Simulation summary

Crystal  Space group  System  Functional  Remark  Result  experiment
(331)-oriented Heusler AlTiCo2 surface  -  -  DFT (r2SCAN)  -  specific surface energy 2.80 J/m^2  -
Hf4BN2  C2/m, No. 12  -  DFT (r2SCAN)  -  compression modulus 191 GPa  -
MgSr3Si8  R32, No. 155  -  DFT (r2SCAN)  -  theoretical density 3.17 g cm⁻³; formation energy with respect to competing phases 88 meV/atom; E_coh 3.96 eV per atom; density of states at the Fermi level 0.09 per eV per atom  -
Na2ZrO6H6  R-3, No. 148  -  r2SCAN+rVV10  -  modulus of elasticity in shear 25 GPa; E-modulus 60 GPa  -
NiAs-type BiPt  -  -  Eliashberg theory (on r2SCAN's linear response, with PBEsol's spin-orbit correction)  -  electronic heat capacity coefficient calculated with r2SCAN, after any correction for spin-orbit interaction 3.36 mJ/(mol K²); anisotropic Eliashberg Tc with the r2SCAN functional (incl. SOC correction, if any) 1.1 K; electron-phonon coupling constant λ 0.56; Tc (isotropic Migdal–Eliashberg) 1.0 K; London penetration depth λL in the clean limit 38 nm; clean-limit coherence length (r2SCAN, with any SOC correction) 774 nm  electron–phonon coupling constant 0.5264 (single crystal, by McMillan's formula, McMillan relation from measured Tc and calorimetric Debye temperature), superconducting temperature 1.21 K (B8_1)
Li2SeO4  R-3, No. 148  temperature: 300, mass of: Li, mass: 79.0  Boltzmann equation in r2SCAN, with Li's mass set to 79  -  directionally averaged κL at 300 K from the r2SCAN phonon BTE with one element's mass altered 2.49 W m⁻¹ K⁻¹; maximum directional κL at 300 K from the r2SCAN phonon Boltzmann transport equation with one element's mass modified 3.33 W m⁻¹ K⁻¹; smallest principal component of the lattice thermal conductivity tensor at 300 K from the Boltzmann transport equation with r²SCAN and a modified mass for one element 2.07 W m⁻¹ K⁻¹; lattice thermal conductivity anisotropy κ_max/κ_min at 300 K with one element's mass changed (BTE, r2SCAN) 1.61; κ_lat (avg., isotopically pure, 300 K, r2SCAN-BTE, mass of one element modified) 2.52 W m⁻¹ K⁻¹; mean relative phonon linewidth at 300 K (BTE, r2SCAN, one element's mass changed) 2.97 %  -
rock-salt CdS  -  temperature: 600, bands: hse06, carriers: holes, doping: 21  r2SCAN's bands fitted to HSE06's (with spin-orbit coupling)  -  electronic band gap used (HSE06 hybrid functional, spin-orbit effects included) 1.23 eV  -
Ga2Co21B6  Fm-3m, No. 225  -  revTPSS  the magnetic order is undecided  maximum local moment m_max 1.80 Bohr magnetons; volume magnetization μ0M 0.91 T; modulus of the electron spin polarization P(EF) 58 %  -
gamma-Ca2SiO4  -  -  r2SCAN+rVV10  -  orientation-averaged dn/dp 2.23 10⁻³ per GPa; maximum stress-optic constant C 3.28 per TPa; highest AO figure of merit for longitudinal acoustic waves 0.50 10⁻¹⁵ s³/kg; max. Brillouin FOM (n⁷p²/ρv) 40.1 10⁻⁹ m² s/kg  -
Sc7Pt2Te2  Imm2  -  hybrid DFT (HSE06)  -  computed band gap 0.00 eV  -
SmFe2Co2B  Cmm2  -  r2SCAN+DMFT at 600 K with a fixed double counting, paramagnetic, with an assumed rate for phonons  -  dc resistivity ρ at T = 600 K (DMFT) 137 micro-ohm cm; S(600 K) from paramagnetic DMFT 1 μV K⁻¹  -
orthorhombic VSmO3  -  bands: r2scan, kelvin: 600  r2SCAN+DMFT on the frontier bands at 600 K, paramagnetic  4f levels left out; 4f moments left out  PM-phase bandgap Eg with the frontier bands treated in DMFT 1.8 eV; single-axis long-lived local moment of the paramagnetic phase with the frontier bands treated in DMFT 2 Bohr magnetons  -